Tersoff (force field) predicts that silicon dioxide (C2) (+0.75% uniaxial strain along [100]) has a volume of 18.8 Å³ per atom. When unstrained SiO2 (P3221) is measured, the volume is 12.54 Å³/atom (diffraction).
DFT (PBEsol) gives ordered Mg0.75Cd0.25S (P-43m) (-2.25% uniaxial strain along [001]) a volume of 23.0 Å³ per atom.
MS0 predicts that strontium carbonate (R3m) (-2.25% biaxial strain in the (11-20) plane) has a volume of 12.7 Å³ per atom. In experiments on unstrained SrCO3 (Pnma), the volume is 12.95 Å³/atom (diffraction).
optB86b-vdW gives TeSe2 (C2/m) (remark: doubtful: it relaxed to a cell whose proportions differ from the given one's by over 8%) a volume of 26.9 Å³ per atom.
DFT (PBEsol) predicts that MgYZn2Hg (I-4m2) has a volume of 19.9 Å³ per atom.
PET-OMat-S (machine-learned potential) gives MgCd3S2Se2 (R3m) (+1% biaxial strain in the (0001) plane) a volume of 21.8 Å³ per atom.
r2SCAN meta-GGA gives kesterite CZGS (+2% biaxial strain in the (100) plane) a volume of 18.8 Å³ per atom.
DFT (PBEsol) gives Rb2CdCl2Br2 (I4/mmm) a volume of 32.5 Å³ per atom.
r2SCAN meta-GGA gives WSb2 (I4/mcm) a volume of 21.0 Å³ per atom.
DFT-LDA gives Mn3Fe (Pm-3m) a volume of 10.0 Å³ per atom.
SCAN+rVV10 predicts that hafnium(IV) selenide (I-42d) has a volume of 31.2 Å³ per atom.
r2SCAN meta-GGA gives B6AsP3Sb2 (P1) a volume of 13.9 Å³ per atom.